First-principles data

Task: estimate the PW91 result for RuPd [P4/mmm].
Answer: electronic density of states near the Fermi level (within about 0.4 eV) 1.490 states/eV per atom

Task: estimate the PBEsol result for EuPb3 [P4/mmm] ([110]–[001] shear strain: +1.8%).
Answer: electronic density of states near the Fermi level (within about 0.4 eV) 1.058 states/eV per atom, highest spin magnetic moment among all atomic sites 6.564 μB, ΔE vs. the undeformed cell 0.809 meV/atom and shear stress 0.511 GPa

Task: estimate the LDA result for Ag2ZnIn2S5 [P3m1] (biaxially strained by +3% in the (0001) plane).
Answer: electronic density of states near the Fermi level (within about 0.4 eV) 0.345 states/eV per atom

Task: estimate the LDA result for CsMnP [P4/nmm] (↑↓↑↓ spin stacking of (110) planes).
Answer: electronic density of states near the Fermi level (within about 0.4 eV) 1.202 states/eV per atom and highest spin magnetic moment among all atomic sites 1.154 μB
Measurements on CsMnP (P4/nmm) find an ordered moment of 3.55 μB (for Mn, at 5 K, by neutron diffraction, on a powder).

Q: What does rev-vdW-DF2 give for ScBN2 [P-62m]?
A: The electronic density of states near the Fermi level (within about 0.4 eV) is 0.096 states/eV per atom.

Q: What does LAK give for Ti4Co7Ge3Si3 [R3m] (4 GPa)?
A: The electronic density of states near the Fermi level (within about 0.4 eV) is 0.731 states/eV per atom.

Task: estimate the PBE result for Mg2CdCo3O6 [P3m1].
Answer: electronic density of states near the Fermi level (within about 0.4 eV) 0.679 states/eV per atom, spin polarisation near the Fermi level -90.99 % and highest spin magnetic moment among all atomic sites 2.598 μB

Task: estimate the r²SCAN result for In3Al3N5P [P3m1] (biaxially strained by +1.6% in the (0001) plane).
Answer: electronic density of states near the Fermi level (within about 0.4 eV) 0.070 states/eV per atom and average in-plane normal stress (+ tensile, − compressive) 3.649 GPa

Q: What does PBE give for MoSn3S8 [R-3m] (biaxially strained by -1.2% in the (11-20) plane)?
A: The electronic density of states near the Fermi level (within about 0.4 eV) is 0.358 states/eV per atom, the spin polarisation near the Fermi level is 43.17 %, the highest spin magnetic moment among all atomic sites is 1.260 μB, the ΔE vs. the undeformed cell is 2.072 meV/atom and the average in-plane normal stress (+ tensile, − compressive) is -0.974 GPa.

Q: What does PBE give for Pt10In2CSe [Pmmm]?
A: The electronic density of states near the Fermi level (within about 0.4 eV) is 0.401 states/eV per atom.

Task: estimate the r²SCAN result for TaNbCN [P-6] (uniaxial strain ε = -2% along [0001]).
Answer: electronic density of states near the Fermi level (within about 0.4 eV) 0.358 states/eV per atom

Q: What does PBEsol give for SnSiGe8C2 [Cm] (+1.6% biaxial strain in the (010) plane, other dimensions held)?
A: The electronic density of states near the Fermi level (within about 0.4 eV) is 0.111 states/eV per atom, the ΔE vs. the undeformed cell is 6.181 meV/atom and the average in-plane normal stress (+ tensile, − compressive) is 3.131 GPa.

Task: estimate the r²SCAN+rVV10 result for ordered NbW0.5Mo0.5S4 [Pmm2] (biaxially strained by +3% in the (010) plane).
Answer: electronic density of states near the Fermi level (within about 0.4 eV) 0.365 states/eV per atom, ΔE vs. the undeformed cell 27.03 meV/atom and average in-plane normal stress (+ tensile, − compressive) 7.539 GPa

Q: What does PBEsol give for Ti7NbC4 [R3m]?
A: The electronic density of states near the Fermi level (within about 0.4 eV) is 0.567 states/eV per atom.

Q: What does r²SCAN give for MnFe2Ni9 [P-3m1] (biaxially strained by +0.75% in the (0001) plane)?
A: The electronic density of states near the Fermi level (within about 0.4 eV) is 0.548 states/eV per atom, the spin polarisation near the Fermi level is -45.72 % and the highest spin magnetic moment among all atomic sites is 3.615 μB.

Q: What does PBE give for MnSe [F-43m] (spins ferromagnetic)?
A: The electronic density of states near the Fermi level (within about 0.4 eV) is 0.642 states/eV per atom, the spin polarisation near the Fermi level is -23.87 % and the highest spin magnetic moment among all atomic sites is 3.912 μB.

Task: estimate the PBE result for RuCoNi2Si8 [Cmmm] (12 GPa).
Answer: electronic density of states near the Fermi level (within about 0.4 eV) 0.246 states/eV per atom

Q: What does LDA give for Ta2Re2S7Se [P3m1]?
A: The electronic density of states near the Fermi level (within about 0.4 eV) is 0.708 states/eV per atom and the highest spin magnetic moment among all atomic sites is 0.000 μB.

Task: estimate the PBEsol result for CuMnSb [I-4m2] (under biaxial strain of +2.25% in the (110) plane, other dimensions fixed).
Answer: electronic density of states near the Fermi level (within about 0.4 eV) 0.388 states/eV per atom, highest spin magnetic moment among all atomic sites 3.813 μB, ΔE vs. the undeformed cell 9.120 meV/atom and average in-plane normal stress (+ tensile, − compressive) 3.797 GPa
Experiment gives unstrained CuMnSb (cubic half-Heusler, F-43m) an ordered moment of 3.95 μB (for Mn).

Q: What does PBE give for Pb2RuNbO6 [I4/m]?
A: The electronic density of states near the Fermi level (within about 0.4 eV) is 0.305 states/eV per atom, the spin polarisation near the Fermi level is -61.94 % and the highest spin magnetic moment among all atomic sites is 0.773 μB.

Task: estimate the AM05 result for Si8C3Ge5 [Cm] (biaxially strained by +2.4% in the (001) plane).
Answer: electronic density of states near the Fermi level (within about 0.4 eV) 0.142 states/eV per atom

Q: What does PBE+D3(BJ) give for NbW3S7Se [Cm] (+2% [100] uniaxial strain, lateral dimensions fixed)?
A: The electronic density of states near the Fermi level (within about 0.4 eV) is 0.240 states/eV per atom, the ΔE vs. the undeformed cell is 1.163 meV/atom and the stress along the uniaxial loading direction (positive for tension) is 1.184 GPa.

Q: What does PBEsol give for a nanosheet of niobium disulfide?
A: The electronic density of states near the Fermi level (within about 0.4 eV) is 0.490 states/eV per atom and the highest Γ-point phonon frequency of the simulation cell is 405.3 cm⁻¹.

Task: estimate the GFN1-xTB (tight binding) result for NbSSe [P-6m2] (+1.5% biaxial strain in the (0001) plane, other dimensions held).
Answer: electronic density of states near the Fermi level (within about 0.4 eV) 1.059 states/eV per atom, ΔE vs. the undeformed cell 3.517 meV/atom and average in-plane normal stress (+ tensile, − compressive) 1.858 GPa

Q: What does PBEsol give for ordered Sb2Se0.75Te0.25 [P3m1] (biaxially strained by -2.4% in the (0001) plane) (remark: doubtful)?
A: The electronic density of states near the Fermi level (within about 0.4 eV) is 0.412 states/eV per atom.

Q: What does LAK give for Ti2ZrN3 [P2/m]?
A: The electronic density of states near the Fermi level (within about 0.4 eV) is 0.409 states/eV per atom.

Q: What does LDA give for Ru2IrAg [Pmm2]?
A: The electronic density of states near the Fermi level (within about 0.4 eV) is 1.131 states/eV per atom.

Task: estimate the LDA result for Au6SbAsO8 [P23] (lattice fixed to that of Ag6SbAsO8).
Answer: electronic density of states near the Fermi level (within about 0.4 eV) 0.479 states/eV per atom

Task: estimate the TPSS result for CrTaN2 [P4/mmm] (spins alternating (001) planes).
Answer: electronic density of states near the Fermi level (within about 0.4 eV) 0.483 states/eV per atom and highest spin magnetic moment among all atomic sites 2.375 μB

Q: What does PBE give for Pd2Ag7Cu3Sn4 [Pm] (uniaxial strain ε = -1.2% along [001])?
A: The electronic density of states near the Fermi level (within about 0.4 eV) is 0.311 states/eV per atom.

Q: What does AM05 give for MnP-type palladium monosilicide?
A: The electronic density of states near the Fermi level (within about 0.4 eV) is 0.279 states/eV per atom.

Task: estimate the PBEsol result for TaGe [Cmmm].
Answer: electronic density of states near the Fermi level (within about 0.4 eV) 0.836 states/eV per atom